Calculated properties

| compound | symmetry | case | method | remark | ionization potential [eV] | measured |
|---|---|---|---|---|---|---|
| rhombohedral ordered Hg$_{0.5}$Zn$_{0.5}$Te (11-20) | R3m, rhombohedral | 11.1 Å film | r2SCAN+D4 | - | 5.2 | - |
| 3R-WS$_{2}$ | - | 2D sheet, 2 layers | r2SCAN | doubtful | 5.4 | WS2 (R3m): ionisation energy = 5.74 eV (film, 1 layer) |